First-principles data

tetragonal Rb₂TlCl₅ [I4mm, tetragonal] by LDA -> formation enthalpy -1.65 eV per atom
monoclinic PtFePdNi [P2/m, monoclinic] by GGA-PBEsol -> mass per unit volume 13.14 g cm⁻³, mean nearest-neighbour (NN) spacing 2.607 Å, a 4.506 Å, lattice constant b 2.684 Å, c-axis lattice parameter 4.643 Å, β angle of the conventional unit cell 110.5 °
monoclinic indium niobate (InNbO₄) [P2/c, monoclinic], biaxially strained by +1% in the (001) plane by GGA-PBEsol -> volume per atom 12.2 Å^3/atom; vs measured: unstrained InNbO4 (P2/c): volume 11.96 Å³/atom (diffraction)
monoclinic Ru₄CoIr₇ [C2, monoclinic] by LDA -> average DOS within approximately ±0.4 eV of the Fermi level 0.998 states/eV per atom
La2FeTe [R-3m] by SevenNet-l3i5 (machine-learned potential) -> elastic modulus C11 32.97 GPa, elastic modulus C12 50.87 GPa, elastic modulus C13 24.66 GPa, elastic modulus C33 71.68 GPa, elastic modulus C44 -8.51 GPa
C12H6Se6 [C2/c], at 6 GPa by r2SCAN+D4 -> calculated bandgap energy 0.58 eV
ZrCo2 [Fd-3m] by GGA-PBEsol -> mass per unit volume 8.823 g cm⁻³, mean nearest-neighbour (NN) spacing 2.543 Å, a 6.803 Å, average Zr-site bond length (16 nearest neighbors) 2.852 Å; vs measured: density 8.46 g/cm³, a = 6.901 Å (MgCu2 (C15) type)
orthorhombic Ba₄YSbS₈ [Cmmm, orthorhombic] by PBE0 -> calculated bandgap energy 1.96 eV
trigonal Pb₂In₂S₃Po₂ [P3̄m1, trigonal], biaxially strained by +0.8% in the (0001) plane by optB88-vdW -> calculated bandgap energy 0.00 eV
tetragonal K₂CdSiS₄ [I4̄2m, tetragonal] by GGA-PBEsol -> volume per atom 27.4 Å^3/atom
hexagonal niobium diboride, +3% shear deformation between [112̄0] and [0001] by HSE06 -> calculated bandgap energy 0.00 eV; vs measured: unstrained NbB2 (AlB2 type, P6/mmm): band gap 0 eV (a metal, no gap)
orthorhombic Ge₂N₂O [Imm2, orthorhombic], biaxially strained by +2% in the (100) plane by LDA -> volume per atom 13.8 Å^3/atom; vs measured: unstrained Ge2N2O (Cmc21): volume 13.68 Å³/atom (diffraction)
trigonal BaZnBiH [P3m1, trigonal], in the unit cell of SrZnBiH by PET-OMat-S (machine-learned potential) -> K_0 53 GPa
karrooite (MgTi2O5) [Cmcm], +1.6% biaxial strain in the (010) plane by GGA-PBEsol (remark: doubtful) -> hole eff. mass (directional harmonic avg.) 1.125 m_e
tetragonal In₂GaP₃ [P4̄m2, tetragonal] by PET-OMAD-S+D3(BJ) (machine-learned potential) -> volume per atom 22.9 Å^3/atom
CsRbReO4 [I-4] by r2SCAN+rVV10 (remark: doubtful) -> hole eff. mass (directional harmonic avg.) 8.136 m_e